Computed values

rSCAN predicts that Sn2TiS3Se3 in P3m1 (remark: doubtful: it includes the strain energy of another functional's geometry) has a heat of formation of -0.74 eV atom⁻¹. PET-OMAD-S (machine-learned potential) predicts that Zn2STe in P3m1, No. 156 has a volume per atom of 23.5 Å³ per atom. Stillinger-Weber (force field) predicts that 15R-zinc sulfide (at 9 GPa) has a volume per atom of 18.5 Å³ per atom. In the lab, ZnS (15-layer polytype, R3m) at ambient pressure shows a volume of 19.85 Å³/atom (diffraction). WC predicts that CoV2S2Se2 in Cm, No. 8 (+0.5% biaxial strain in the (001) plane) has a N(E) within ~0.2 eV of E_F of 0.668 states/eV per atom. MACE-MPA-0 (machine-learned potential) predicts that alpha-cobalt in P63/mmc, No. 194 (+2% biaxial strain in the (0001) plane) has an elastic strain energy of 10.14 meV/atom and an average in-plane normal stress (+ tensile, − compressive) of 7.046 GPa. GGA-PBE gives cubic scandium nitride a N(E) within ~0.2 eV of E_F of 0.024 states/eV per atom. SevenNet-0+D3(BJ) (machine-learned potential) gives indium monotelluride (InTe) in P63/mmc, No. 194 a volume per atom of 35.6 Å³ per atom. Experimentally, InTe (Fm-3m) has a volume of 29.22 Å³/atom (diffraction). PBE+U predicts that SrSb2Fe2O7 in R32, No. 155 has a heat of formation of -2.01 eV atom⁻¹. rSCAN gives YGaN2 in P3m1, No. 156 (on the lattice of InGaN2) a m_e* of 0.19 m_e. HSE gives ScYAl2O6 in P-3m1, No. 164 a calculated E_g of 5.68 eV. GGA-PBEsol gives NaCl-type lanthanum arsenide (remark: without LO-TO splitting) a highest Γ-point phonon frequency of 130 cm⁻¹. GGA-PBEsol predicts that Nb2TiVO8 in Cm, No. 8 (+0.75% uniaxial strain along [010]) has an a of 12.20 Å, a cell length b of 3.929 Å, a c of 6.560 Å, a density ρ of 4.551 g/cc, a mean NN distance of 1.896 Å and a shortest V nearest-neighbour distance of 1.850 Å. GGA-PBE gives mercury telluride (HgTe) in P63/mmc, No. 194 a heat of formation of -0.02 eV atom⁻¹. As measured, HgTe (F-43m) has a formation enthalpy of -7.6 kcal/mol, or -0.165 eV/atom (298 K). GW (G0W0 from PBE) predicts that Al3GaSb4 in P-43m, No. 215 (at 6 GPa) has a calculated E_g^dir of 1.284 eV. GGA-PBEsol gives AlF3 in Pm-3m (-0.75% biaxial strain in the (111) plane) an elastic strain energy of 1.143 meV/atom and an average in-plane normal stress (+ tensile, − compressive) of -1.607 GPa. DFT-LDA gives TaW2MoS8 in P3m1, No. 156 (+1.5% uniaxial strain along [1-100]) a N(E) within ~0.4 eV of E_F of 0.166 states/eV per atom. LAK predicts that MoSeTe in P63mc, No. 186 (remark: doubtful: it includes the strain energy of another functional's geometry) has a heat of formation of -0.37 eV atom⁻¹. PET-OMat-S (machine-learned potential) gives hcp Fe in P63/mmc a Hill-averaged shear modulus G_H of 130.1 GPa, a Young's modulus E in the Hill approximation of 322.4 GPa, a stiffness matrix element C11 of 406.8 GPa, a stiffness matrix element C12 of 116.3 GPa, a stiffness matrix element C13 of 102.0 GPa and a stiffness matrix element C33 of 398.9 GPa. In the lab, Fe (phase not stated) shows a Young's modulus of 205 GPa (polycrystal, average). In the lab, Fe (α bcc, Im-3m) shows a shear modulus of 82 GPa. GGA-PBEsol gives strontium titanate (SrTiO3) in R3m, No. 160 an ε(0) of 424.2. When SrTiO3 (cubic, Pm-3m) is measured, the static permittivity is 310. GGA-PBEsol gives Ag3Sn4 in I4/mmm a volume per atom of 22.1 Å³ per atom. LAK gives anti-K2NiF4-type Ca4Sb2O a calculated E_g of 1.28 eV. rev-vdW-DF2 predicts that Sn2Si4C3Ge3 in P3m1, No. 156 (+3.6% biaxial strain in the (0001) plane, other dimensions held) (remark: doubtful) has an elastic strain energy of 23.77 meV/atom and an average in-plane normal stress (+ tensile, − compressive) of 6.138 GPa. vdW-DF-cx predicts that titanium dioxide (TiO2) in P42/nmc, No. 137 has a heat of formation of -3.24 eV atom⁻¹. As measured, TiO2 (phase not stated) has a formation enthalpy of -939.7 kJ/mol, or -3.246 eV/atom (298.15 K). GGA-PBEsol predicts that KLaSn2O6 in P4/mmm, No. 123 (+1% uniaxial strain along [001]) has a volume per atom of 13.5 Å³ per atom. GGA-PBEsol predicts that a 2D slab of cesium oxide (Cs2O) has an ionization potential (IP) of 1.93 eV. DFT-LDA predicts that YGaAl2N4 in C2/m, No. 12 has a reciprocal of the direction-averaged inverse hole effective mass of 0.465 m_e. DFT-LDA gives In4TeSeS2 in P3m1, No. 156 (remark: doubtful: the gap is so narrow that the bands may be inverted) a reciprocal of the direction-averaged inverse hole effective mass of 0.134 m_e. DFT-LDA predicts that BaSrTiSnO6 in F-43m, No. 216 (-4.5% biaxial strain in the (001) plane) has an elastic strain energy of 69.99 meV/atom and an average in-plane normal stress (+ tensile, − compressive) of -21.84 GPa. rigid-ion Morse (force field) predicts that BaCaTi2O6 in R3m (remark: doubtful) has a softest optical mode frequency at q = 0 (negative if unstable) of 45.37 cm⁻¹. DFT-LDA predicts that Ge2Ga2Te5 in P-3m1, No. 164 has a N(E) within ~0.2 eV of E_F of 0.391 states/eV per atom. PBE+D3(BJ) gives W3MoTe8 in Pm, No. 6 (+2.25% uniaxial strain along [001]) a calculated E_g of 0.00 eV. DFT-LDA predicts that lanthanum tantalate (LaTaO4) in P-4m2, No. 115 has a volume per atom of 12.0 Å³ per atom. When LaTaO4 (Cmc21) is measured, the volume is 13.70 Å³/atom (diffraction).